DFT results

BeGeN₂ (#33)
functional: HSE06
computed minimum direct band gap: 5.03 eV
computed band gap including spin-orbit coupling: 5.03 eV
expt.: BeGeN2 (Pmc21): band gap = 4.9 eV (powder, diffuse reflectance)

Cl₃GeTl (#11)
functional: r2SCAN+rVV10
computed minimum direct band gap: 3.51 eV
computed band gap including spin-orbit coupling: 3.37 eV